DFT results

HSE06@PBE gives monoclinic Pb5Se4Te (110) (C2/m) (8.2 Å thick) a theoretical E_g^dir of 1.361 eV.
HSE06@PBE gives a two-dimensional (2D) nanosheet of rhombohedral Ga2SeS (R3m) (3-layer stack) a theoretical E_g^dir of 2.008 eV.
Measurements on bulk MgWO4 (wolframite, monoclinic, P2/c) find a band gap of 4.06 eV. HSE06@PBE gives monoclinic magnesium tungstate (001) (4.9 Å thick) a theoretical E_g^dir of 6.318 eV.
PBE0 gives tetragonal Sr2TiSnO6 (100) (I4/m) (8.5 Å thick) a theoretical E_g^dir of 4.679 eV.
DFT-HSE06 predicts that the (010) surface of YScInN3 (Imm2) (4.7 Å film) has a theoretical E_g^dir of 2.532 eV.
DFT-PBEsol gives trigonal MgCdSe2 (P3m1) a theoretical E_g^dir of 1.195 eV.
When bulk HfO2 (phase not stated) is measured, the smallest direct gap is 5.9 eV. DFT-PBE gives o-hafnia (100) (Pca21) (7.9 Å thick) a theoretical E_g^dir of 4.090 eV.
Measurements on bulk AlAs (F-43m) find a smallest direct gap of 3.0 eV (300 K). PBE+D4 gives zincblende aluminum arsenide (110) (F-43m) (4.1 Å thick) a theoretical E_g^dir of 2.153 eV.
In experiments on bulk CdF2 (Fm-3m), the smallest direct gap is 8.7 eV. HSE06@PBE gives the (111) surface of fluorite CdF2 (Fm-3m) (6.3 Å film) a theoretical E_g^dir of 5.473 eV.
Measurements on AlGa2N3 (alloy, P63mc) find a band gap of 4.09 eV (film, photoluminescence peak). PBEsol0 predicts that a two-dimensional (2D) nanosheet of orthorhombic AlGa2N3 (Fmm2) (2-layer stack) has a theoretical E_g^dir of 4.138 eV.
Experiment gives bulk LiNbO3 (R3c) a smallest direct gap of 3.9 eV (single crystal, 298 K, direct transition). DFT-PBEsol predicts that the (0001) surface of ilmenite-type LiNbO3 (R-3) (18.9 Å film) has a theoretical E_g^dir of 3.984 eV.
DFT-HSE06 gives rhombohedral BiSbSeTe2 (R3m) a theoretical E_g^dir of 0.466 eV.